Calculated properties

Task: estimate the BEEF-vdW result for Ta6VC7 (R-3m).
Answer: near-Fermi-level density of states (DOS, window half-width ≈ 0.4 eV) 0.368 states/eV per atom

Q: What does r2SCAN meta-GGA give for Ag2AsSe3 (Imm2)?
A: The a-axis length is 4.593 Å, the b lattice parameter is 12.05 Å, the unit cell dimension c is 5.612 Å, the volumetric mass density is 5.641 g/cm³, the average distance from each atom to its closest neighbor is 2.482 Å and the closest atom–atom distance is 2.366 Å.

Q: What does r²SCAN+D3(BJ)-ATM give for MgSc2N (P63/mmc)?
A: The near-Fermi-level density of states (DOS, window half-width ≈ 0.2 eV) is 0.931 states/eV per atom.

Task: estimate the r2SCAN meta-GGA result for Sc6Sn2O (111) (Fm-3m) (10.2 Å thick film).
Answer: surface energy per unit area 1.2 J/m²

Task: estimate the PET-MAD-S 1.6 (machine-learned potential) result for the (100) surface of Au4GaSnSb2 (I4/mmm) (14.0 Å film).
Answer: surface energy per unit area 0.4 J/m²

Task: estimate the DFT (PBEsol) result for Fe5Al2 (R-3m).
Answer: S-wave velocity of the polycrystalline material 3.475 km s⁻¹ and Debye temperature from elastic constants 511.1 K

Task: estimate the vdW-DF3-opt2 result for an ultrathin sheet of SnGeSe3 (P-31m) (1 layer thick).
Answer: near-Fermi-level density of states (DOS, window half-width ≈ 0.2 eV) 0.531 states/eV per atom

Task: estimate the DFT (PBEsol) result for Ca3NiAl3Si2 (10-10) (P-62m) (17.7 Å thick film).
Answer: surface energy per unit area 1.2 J/m²

Q: What does HSE06 hybrid DFT give for Ti2Au2AlIn (Amm2)?
A: The alloy formation enthalpy from the P63/mmc parent compounds TiAuAl and TiAuIn is 26.52 meV per atom.

Q: What does HISS give for substitutional Li on the Cu site (Li_Cu) in Cu2In2Sb (C2/m) (1-in-12 replacement)?
A: The near-Fermi-level density of states (DOS, window half-width ≈ 0.4 eV) is 0.273 states/eV per atom.

Q: What does r2SCAN meta-GGA give for L12 TiCo3 (Pm-3m) (remark: doubtful)?
A: The a-axis length is 3.586 Å.
Measurements on it find a = 3.614 Å (diffraction).

Task: estimate the DFT (PBEsol) result for substitutional Cd on the Ga site (Cd_Ga) in MgGaAlO4 (C2/m) (1-in-6 replacement).
Answer: substitutional energy 4.4 eV